How well do first-principles methods describe LaAuO3 (Pbcm)?

Volume. Calculations give 15.07 Å³/atom with HSE06, 14.8 Å³/atom with PBEsol, 15.48 Å³/atom with PBE and 15.13 Å³/atom with r2SCAN. In the lab it is 15.02 Å³/atom (diffraction).